Crystal	Space group	System	experiment	Theory	Volume [Å³/atom]
Zr2Si (zirconium silicide)	No. 140	+0.8% biaxial strain in the (001) plane	unstrained Zr2Si (I4/mcm): volume 19.39 Å³/atom (diffraction)	DFT (PBEsol)	19
GaAl7N8 (gallium aluminum nitride)	No. 65	-2% biaxial strain in the (001) plane	-	PET-OMat-S (machine-learned potential)	8